First-principles data

cubic InScRb2F6 in #225 was studied in hybrid DFT (HSE06), where its theoretical min. direct gap equals 4.77 eV.
monoclinic BaTeO3 (barium tellurite) in #11 was studied in hybrid DFT (HSE06), where its theoretical min. direct gap equals 3.89 eV, its D_calc equals 5.50 g/cm³ and its energy relative to competing phases equals -28 meV/atom. When it is measured, the smallest direct gap is 3.8 eV (powder, diffuse reflectance).
Fe2VO5 in P21/c was studied in r2SCAN+U, where its theoretical min. direct gap equals 1.16 eV.
Within hybrid DFT (HSE06), K2MgGeTe4 in I-42m is found to have a theoretical min. direct gap of 1.50 eV.
Within hybrid DFT (HSE06), trigonal W2Fe4MgBa5KRbO19 in #156 is found to have a theoretical min. direct gap of 3.48 eV.
Ca2Hf7O16 in R-3 was studied in hybrid DFT (HSE06), where its theoretical min. direct gap equals 6.01 eV and its bandgap calculated with spin–orbit coupling (SOC) equals 5.98 eV.
CsRuO2 in Cmcm was studied in hybrid DFT (HSE06), where its theoretical min. direct gap equals 3.09 eV.
Cs2HgS2 in Cmmm was studied in hybrid DFT (HSE06), where its theoretical min. direct gap equals 3.05 eV and its bandgap calculated with spin–orbit coupling (SOC) equals 2.93 eV.
monoclinic MoY3N5 in #11 was studied in hybrid DFT (HSE06), where its theoretical min. direct gap equals 2.28 eV and its D_calc equals 5.39 g/cm³.
Within hybrid DFT (HSE06), RbZnAlF6 in Imma is found to have a theoretical min. direct gap of 7.33 eV.
Within r2SCAN+rVV10, monoclinic SnBiF5 in #5 is found to have a theoretical min. direct gap of 3.27 eV.
monoclinic CuLiPO4 in #14 was studied in hybrid DFT (HSE06), where its theoretical min. direct gap equals 3.96 eV and its D_calc equals 3.85 g/cm³.